Computed values

With MACE-MPA-0 (machine-learned potential), we obtain for YScTa2O8 (C2) a volume of 12.0 Å³/atom.
Calculations on kyanite (Al$_{2}$SiO$_{5}$) with PBE yield a volume of 9.5 Å³/atom. As measured, it has a volume of 9.19 Å³/atom (diffraction).